DFT results

Formula	Space group	Case	lab value	Functional	Remark	Result
ordered Sn0.5Ge0.5C	Cmmm	-	-	SOGGA11	-	volume 14.5 A^3/atom
CuGaSeS	Cc	-	CuGaSeS (I-42d): optical gap 1.92 eV (absorption)	B3LYP	-	calculated energy gap 2.00 eV
LaNi2Si2	I4/mmm	-	-	hybrid DFT (HSE06)	-	electronic density of states near the Fermi level (within about 0.4 eV) 0.529 states/eV per atom; Γ-point frequency of the computational cell's topmost phonon branch 326.3 cm^-1
downeyite (selenious anhydride)	-	-3% biaxial strain parallel to (001), zero out-of-plane strain	-	HSE06+D3(BJ)	-	calculated smallest direct gap 5.351 eV; ΔE vs. the undeformed cell 5.818 meV/atom; avg. in-plane stress (+ = tension) -2.421 GPa
BiSbNb2O8	Cm	-	-	hybrid DFT (HSE06)	-	Γ-point frequency of the computational cell's topmost phonon branch 911.4 cm^-1
BaPtAu4	Cmmm	-	-	hybrid DFT (HSE06)	-	volume 21.6 A^3/atom
ZnSnPAs	R3m	-	-	hybrid DFT (HSE06)	-	calculated smallest direct gap 0.553 eV; directionally averaged hole effective mass (harmonic mean) 0.160 m0
Mg2Zn2S2SeTe	Pm	-	-	AM05	doubtful: it includes the strain energy of another functional's geometry	E_f -0.87 eV per atom
AgAlS2 (silver thioaluminate)	P3m1	-	volume 18.14 Å³/atom (diffraction)	hybrid DFT (HSE06)	-	volume 18.4 A^3/atom
Ti4Mo4C3N	I4mm	-	-	DFT-PBEsol	-	C33 497.7 GPa; C44 109.1 GPa; Poisson's ratio ν_H in the Hill approximation 0.272; longitudinal sound velocity v_l (polycrystalline) 7.782 km/s; S-wave velocity of the polycrystalline material 4.354 km/s; θ_D from elastic constants 629.7 K
Nb4Ta3TiSi4	C2/m	-	-	OFR2	doubtful: it includes the strain energy of another functional's geometry	mixing energy relative to NbTiSi and NbTaSi in the I4/mmm structure -4.312 meV/atom
Zn4S3Te	R3m	-	-	PBE0	-	calculated smallest direct gap 1.813 eV
Pb5ZnSe6	C2/m	lattice parameters set to Pb5CdSe6 values	-	DFT (r2SCAN)	-	calculated smallest direct gap 1.213 eV
TiMoN2	Amm2	-	-	PET-OMat-S (machine-learned potential)	-	volume 9.9 A^3/atom
Sn2PtSe6	P-31m	-	-	hybrid DFT (HSE06)	-	calculated energy gap 1.50 eV
Mg8Ir2MnCu	P422	-	-	vdW-DF-cx	not the ground state	net spin moment 0.36 μ_B/atom